Calculated properties

GGA-PBEsol gives enargite-type copper thiophosphate (remark: doubtful) a m_e* of 0.60 mₑ.
LDA (VWN) predicts that a sheet of InTe has a calculated E_g of 1.23 eV.
HSE06@PBE gives alpha-lead fluoride a calculated E_g of 5.51 eV. Experimentally, PbF2 (phase not stated) has a band gap of 5.8 eV (300 K).
GW (G0W0 from PBE) gives InGaAl₂P₄ [R3m] a calculated E_g of 1.88 eV.
GGA-PBEsol predicts that Ti₄NbN₅ [R-3m] (in the unit cell of Hf₄NbN₅) has a density of states N(E) averaged over approximately E_F ± 0.2 eV of 0.501 states/eV per atom.
r²SCAN gives Ni₄AgAuSn₂ [R3m] (remark: doubtful: it includes the strain energy of another functional's geometry) a ΔH_f of 0.11 eV per atom.
GGA-PBEsol gives Cu6GaSi [Pmm2] a volume of 11.8 Å3/atom.
WC predicts that Mn₆FeNi₇ [P4/mmm] has a density of states N(E) averaged over approximately E_F ± 0.4 eV of 0.880 states/eV per atom, a spin polarisation of the electronic states near the Fermi level of -50.53 % and a largest local spin magnetic moment μ_spin of 3.500 μ_B.
r²SCAN gives L1₁-ordered CuPt a ΔH_f of -0.19 eV per atom.
GGA-PBE predicts that YSc₂InN₄ [I4/mmm] (-1.6% uniaxial strain parallel to [110]) has a calculated E_g of 0.66 eV.
revPBE gives rock-salt chromium nitride [Fm-3m] (remark: not the ground state) a density of states N(E) averaged over approximately E_F ± 0.2 eV of 1.024 states/eV per atom, a mean carrier speed at the Fermi energy of 2.137 10⁵ m/s, a spin polarisation of the electronic states near the Fermi level of 75.30 %, a Hill-averaged shear modulus G_H of 113.0 GPa, a Young's modulus (Voigt–Reuss–Hill average) of 285.7 GPa and an elastic stiffness coefficient c11 of 368.3 GPa. In the lab, CrN (Fm-3m) shows a Young's modulus of 400 GPa (B1-NaCl). In the lab, CrN (Fm-3m) shows a C11 of 540 GPa (film, X-ray diffraction strain analysis of a polycrystalline coating).
PET-OMat-S+D3(BJ) (machine-learned potential) predicts that CsAuBr₂Cl [Cm] (+2% biaxial strain parallel to (100)) has a volume of 33.7 Å3/atom.
optB88-vdW predicts that rock-salt AgF [Fm-3m] (remark: doubtful) has a density of states N(E) averaged over approximately E_F ± 0.2 eV of 0.138 states/eV per atom.
GFN1-xTB (tight binding) predicts that rock-salt indium nitride [Fm-3m] (under 12 GPa pressure) (remark: without LO-TO splitting) has a highest phonon wavenumber at q = 0 (without LO–TO splitting) of 299 cm^-1. Experimentally, InN (F-43m) has a highest zone-centre phonon of 457 cm⁻¹ (film, Raman scattering).
LAK predicts that GeSnO₃ [Pm-3m] has a volume of 13.3 Å3/atom.
vdW-DF predicts that B2 CoHf (remark: not the ground state; doubtful: the cell isn't fully relaxed) has a net magnetic moment μ of 0.43 μ_B/atom.
LDA predicts that MnFe₃ [P4/mmm] (+1% biaxial strain parallel to (110)) has a density of states N(E) averaged over approximately E_F ± 0.2 eV of 1.313 states/eV per atom, a mean carrier speed at the Fermi energy of 2.299 10⁵ m/s, a spin polarisation of the electronic states near the Fermi level of 48.19 % and a largest local spin magnetic moment μ_spin of 2.086 μ_B.
GGA-PBEsol gives YAH (yttrium orthoaluminate) an energy per atom referenced to the Pnma structure of 110.0 meV atom⁻¹.
GGA-PBEsol gives SrTiNi₂Bi₂ [R3m] a volumetric mass density of 8.448 g/cm³, an average nearest-neighbor distance of 2.573 Å, a cell length a of 4.371 Å, a c-axis lattice parameter of 23.91 Å and a mean radius of the first coordination shell around the bismuth site of 2.622 Å.
GGA-PBE gives Mg10TlGa [C2] (-4.5% biaxial strain in the (001) plane) (remark: doubtful) an E_strain of 15.96 meV atom⁻¹.
GGA-PBE predicts that SnGeO₄ [Cmmm] (-3% uniaxial strain parallel to [001]) has a calculated E_g of 0.26 eV.
r²SCAN predicts that Sc₃C₂I [P-3m1] has a calculated min. direct gap of 0.961 eV.
rSCAN gives Hf₃ZrC₃N [Pmmm] (remark: doubtful: it includes the strain energy of another functional's geometry) a ΔH_f of -1.43 eV per atom.
SevenNet-0 (machine-learned potential) gives Ru₆BSi₂ [P-62m] a Hill-averaged shear modulus G_H of 16.85 GPa, a Young's modulus (Voigt–Reuss–Hill average) of 49.24 GPa, an elastic stiffness coefficient c11 of 202.0 GPa, an elastic stiffness coefficient c12 of 199.4 GPa, an elastic stiffness coefficient c13 of 230.0 GPa and an elastic stiffness coefficient c33 of 368.8 GPa.
PBE+U predicts that RbV₂F₇ [Cmmm] has a ΔH_f of -3.19 eV per atom.
LDA predicts that lithium metathiogermanate [Cc] (applied [001]–[010] shear of +3.38%) has a m_e* of 0.52 mₑ.
r²SCAN gives W₂Mo₂GeSi₇ [P4mm] (-2.4% biaxial strain parallel to (001)) a cell length a of 3.146 Å, a c-axis lattice parameter of 15.87 Å, a volumetric mass density of 8.759 g/cm³, an average nearest-neighbor distance of 2.579 Å, a minimum distance from Ge to its nearest neighbors of 2.618 Å and a maximum distance from Ge to its first-shell neighbors of 2.701 Å.
GGA-PBEsol predicts that HfTi₄V₂N₇ [R3m] has a ΔH_f of -1.72 eV per atom.
GGA-PBE gives CdZnTe₂ [P3m1] (biaxially strained by -2.4% in the (0001) plane, cell otherwise fixed) an E_strain of 11.24 meV atom⁻¹ and an average in-plane normal stress (+ tensile, − compressive) of -2.392 GPa.
r²SCAN gives a sheet of CoC₂N₂S₂ (remark: doubtful) a CBM depth below vacuum of 5.08 eV.
MACE-MPA-0+D3(BJ) (machine-learned potential) gives 2H-tungsten diselenide a volume of 20.6 Å3/atom. In experiments on it, the volume is 20.15 Å³/atom (diffraction).
GGA-PBE gives L12 Cu₃Al an elastic stiffness coefficient c44 of 84.10 GPa and a VRH Poisson's ratio of 0.343.